Simulation summary

In the lab, Cd1 Ce1 Cs1 Se3 (Cmcm) shows a band gap of 2.4 eV (orthorhombic). With HISS, we obtain for orthorhombic Cd1 Ce1 Cs1 Se3 [Cmcm, No. 63] (on the r2SCAN+rVV10 structure) a theoretical electronic band gap of 3.5 eV.
Calculations on monoclinic Ga4 S7 Sn1 [Pc, No. 7] with revPBE+D3 (remark: D3 may have made this false) yield a formation enthalpy of -0.7 eV atom⁻¹.
Calculations on spinel MnV2O4 with DFT (PBEsol) yield a B_0 of 177 GPa.
In the lab, ZrB2 (P6/mmm) shows a bulk modulus of 215 GPa (AlB2 type). Calculations on AlB2-type ZrB2 [P6/mmm] with B3LYP yield a B_0 of 238 GPa.
Calculations on CsMnBr3 [P63/mmc] with LAK yield a formation enthalpy of -1.6 eV atom⁻¹.
Calculations on hexagonal diiron phosphide [P-62m, No. 189] with r2SCAN+D4 yield an isotropic modulus of rigidity of 120 GPa, an isotropic Young's modulus of 308 GPa, a Poisson's ratio of a randomly oriented polycrystal of 0.280, a second-order elastic constant C11 of 398 GPa, a second-order elastic constant C12 of 161 GPa and a second-order elastic constant C13 of 159 GPa.
Calculations on CsAg5Te3 [P42/mnm] with r2SCAN meta-GGA yield a formation enthalpy of -0.4 eV atom⁻¹.
When BaS (Fm-3m) is measured, the refractive index is 2.155 (at 589 nm). Calculations on rock-salt BaS [Fm-3m] with PBE0 (remark: of the electrons alone, at long wavelengths) yield a refractive index of 2.06 and an optical birefringence of 0.000.
With DFT (PBEsol), we obtain for spinel zinc thiochromite [Fd-3m, No. 227] a local spin moment on Cr of 2.52 Bohr magnetons.
In the lab, CuFe2S3 (Pnma) shows a volume of 18.58 Å³/atom (diffraction). With vdW-DF2, we obtain for cubanite (CuFe2S3) [Pnma] a mean atomic volume of 20 Å³ per atom.
Calculations on C15 HfZn2 with r2SCANh yield a formation enthalpy of -0.3 eV atom⁻¹.
Calculations on orthorhombic Cd1 Eu1 Ge1 S4 [Ama2, No. 40] with PBE0 yield a formation enthalpy of -1.1 eV atom⁻¹.
With HSEsol, we obtain for orthorhombic Ba2 Gd1 In1 Te5 [Cmc21, No. 36] a local spin moment on Gd of 7.04 Bohr magnetons.
With r2SCAN meta-GGA, we obtain for CsCl-type YAu a cohesive energy of 4.69 eV atom⁻¹.
Experimentally, Li3N (P6/mmm) has a = 3.648, c = 3.875 Å (α). With r2SCAN meta-GGA, we obtain for hexagonal lithium nitride [P6/mmm, No. 191] an a of 3.623 Å and a unit-cell edge length c of 3.876 Å.
In experiments on La2Zr2O7 (Fd-3m), a = 10.802 Å (cubic pyrochlore, 300 K, powder XRD). With optB86b-vdW, we obtain for La2Zr2O7 [Fd-3m] an a of 10.797 Å.
Experimentally, CaAl4O7 (C2/c) has a formation enthalpy of -4025.8 kJ/mol (298 K). Calculations on grossite CA2 with HSE06 hybrid DFT yield a formation enthalpy of -3.2 eV atom⁻¹.
Measurements on LuIr2 (Fd-3m) find a volume of 17.25 Å³/atom (diffraction). Calculations on cubic Laves phase LuIr2 with DFT (PBEsol) yield a mean atomic volume of 17 Å³ per atom.
When TiN (Fm-3m) is measured, the longitudinal speed of sound is 9.4 km/s (Brillouin scattering), the transverse speed of sound is 5.72 km/s (Brillouin scattering) and the Debye temperature is 636 K (B1, calorimetric, computed per mole of metal atoms, not per mole of all atoms, low-temperature specific heat). With LAK, we obtain for rock-salt TiN [Fm-3m] a longitudinal wave velocity v_l of 10.2 km/s, a shear wave velocity of 6.08 km/s and a T_D of 938 K.
Measurements on GeO2 (P3121) find a = 4.972, c = 5.684 Å (trigonal, C8 type). Calculations on hexagonal germania with HSE06 hybrid DFT yield an a of 5.067 Å and a unit-cell edge length c of 5.699 Å.
Calculations on double perovskite cesium sodium iron chloride [Fm-3m, No. 225] with r2SCAN meta-GGA (remark: the highest of several; with HSE06's ε∞) yield a long-wavelength LO phonon frequency ω_LO of 293 cm^-1.
Experiment gives W (Im-3m) a C44 of 161 GPa (single crystal, 293 K). With PBE0, we obtain for cubic tungsten [Im-3m, No. 229] a second-order elastic constant C33 of 597 GPa, a second-order elastic constant C44 of 182 GPa and a second-order elastic constant C66 of 182 GPa.
When GdFe3(BO3)4 (R32) is measured, a = 9.52, c = 7.544 Å (297 K, diffraction). Calculations on GdFe3(BO3)4 [R32] with HSE06+D3 yield an a of 9.523 Å and a unit-cell edge length c of 7.544 Å.
As measured, BaWO4 (I41/a) has a formation enthalpy of -407.7 kcal/mol (298 K). Calculations on scheelite-type BaWO4 [I41/a] with r2SCAN, corrected for spin-orbit coupling yield a formation enthalpy of -2.9 eV atom⁻¹.
In the lab, Dy2S3 (Pnma) shows a = 7.284, b = 3.881, c = 15.143 Å (diffraction, on the paper's own axes). With MS2, we obtain for Dy2S3 [Pnma] an a of 7.251 Å, a length of lattice vector b of 3.853 Å and a unit-cell edge length c of 15.117 Å.
With r2SCAN+D3, we obtain for tetragonal diiron arsenide [P4/nmm, No. 129] (remark: in its own antiferromagnetic order) a net spin moment of 0.0 Bohr magnetons per atom.
Calculations on orthorhombic aluminum tungstate with PBE0 yield an isotropic modulus of rigidity of 43.8 GPa, an isotropic Young's modulus of 108 GPa, a Poisson's ratio of a randomly oriented polycrystal of 0.234, a second-order elastic constant C11 of 100 GPa, a second-order elastic constant C12 of 26.7 GPa and a second-order elastic constant C13 of 29.1 GPa.
Experimentally, PbO2 (P42/mnm) has a volume of 13.87 Å³/atom (diffraction). Calculations on plattnerite (lead(IV) oxide) with PBE+D3 yield a mean atomic volume of 14 Å³ per atom.
Measurements on B3 N1 O10 Pb3 (Pnma) find a = 10.348, b = 7.891, c = 11.212 Å (293 K, diffraction, on the paper's own axes). Calculations on orthorhombic B3 N1 O10 Pb3 [Pnma, No. 62] with r2SCAN meta-GGA yield an a of 10.392 Å, a length of lattice vector b of 7.987 Å and a unit-cell edge length c of 11.162 Å.
Experimentally, MgH2 (P42/mnm) has a volume of 10.27 Å³/atom (diffraction). Calculations on alpha-MgH2 [P42/mnm] with r2SCAN0 yield a mean atomic volume of 10 Å³ per atom.
Experimentally, Cs2AgBiBr6 (Fm-3m) has a bulk modulus of 27.3 GPa. Calculations on elpasolite CABB with BLYP yield a B_0 of 16 GPa.
As measured, Ca4GdO(BO3)3 (Cm) has a volume of 12.49 Å³/atom (diffraction). Calculations on monoclinic gadolinium calcium oxyborate [Cm, No. 8] with AM05 yield a mean atomic volume of 12 Å³ per atom.